Simulation summary

With HSE06, we obtain for monoclinic Al₄SiO₈ (C2/m) a computed smallest valence-to-conduction band separation at the same k-point of 6.68 eV. Experimentally, Al4SiO8 (mullite, Pbam) has a band gap of 7.7 eV (single crystal, 2:1-mullite). Calculations on monoclinic In₂Mg₃Se₆ (C2/m) with HSE06 yield a computed smallest valence-to-conduction band separation at the same k-point of 1.69 eV. Calculations on Ga4Al2O9 (C2/m) with HSE06 yield a computed smallest valence-to-conduction band separation at the same k-point of 4.83 eV, a computed electronic band gap E_g with SOC included of 4.79 eV, a crystallographic density D_x of 5.24 g/cm³ and a decomposition energy ΔE_d (compound minus competing phases) of 2 meV/atom. Calculations on Sr(SH)I (P63mc) with r2SCAN+rVV10 yield a computed smallest valence-to-conduction band separation at the same k-point of 4.22 eV. With r2SCANh, we obtain for chekhovichite (Bi₂Te₄O₁₁) a computed smallest valence-to-conduction band separation at the same k-point of 4.14 eV, a computed electronic band gap E_g with SOC included of 3.75 eV, a crystallographic density D_x of 6.94 g/cm³ and a decomposition energy ΔE_d (compound minus competing phases) of -14 meV/atom. When Bi2Te4O11 (chekhovichite, P21) is measured, the density is 7.005 g/cm³ (from X-ray cell). Calculations on Cu2MoO4 (Fddd) with r2SCAN+U yield a computed smallest valence-to-conduction band separation at the same k-point of 1.77 eV and a computed electronic band gap E_g with SOC included of 1.68 eV. With HSE06, we obtain for Ba2InTaO6 (Fm-3m) a computed smallest valence-to-conduction band separation at the same k-point of 5.96 eV. With r²SCAN, we obtain for tetragonal TiThO₄ (I4₁/a) a computed smallest valence-to-conduction band separation at the same k-point of 4.29 eV. With HSE06, we obtain for NaSrZrSbO6 (F-43m) a computed smallest valence-to-conduction band separation at the same k-point of 5.48 eV. Calculations on HgBeS2 (I-42d) with HSE06 yield a computed smallest valence-to-conduction band separation at the same k-point of 2.49 eV. Calculations on monoclinic cesium bismuth molybdate (CsBiMo₂O₈) (P2/c) with HSE06 yield a computed smallest valence-to-conduction band separation at the same k-point of 3.55 eV. With HSE06, we obtain for kesterite CZTSe (I-4) a computed smallest valence-to-conduction band separation at the same k-point of 0.78 eV. As measured, it has a band gap of 0.98 eV (powder, diffuse reflectance). With r2SCANh, we obtain for monoclinic TiPb₃O₅ (P2₁) a computed smallest valence-to-conduction band separation at the same k-point of 3.86 eV, a computed electronic band gap E_g with SOC included of 3.44 eV, a crystallographic density D_x of 7.68 g/cm³ and a decomposition energy ΔE_d (compound minus competing phases) of 33 meV/atom. Calculations on monoclinic MgCa₂Li₄Si₂N₆ (C2/m) with r2SCANh yield a computed smallest valence-to-conduction band separation at the same k-point of 4.58 eV, a crystallographic density D_x of 2.84 g/cm³ and a decomposition energy ΔE_d (compound minus competing phases) of -11 meV/atom. Calculations on cubic NiMg₃O₄ (Pm-3m) with HSE06 yield a computed smallest valence-to-conduction band separation at the same k-point of 5.49 eV. Calculations on Er2Be2SiO7 (P-421m) with r2SCANh (remark: 4f levels left out) yield a computed smallest valence-to-conduction band separation at the same k-point of 6.75 eV and a computed electronic band gap E_g with SOC included of 6.72 eV.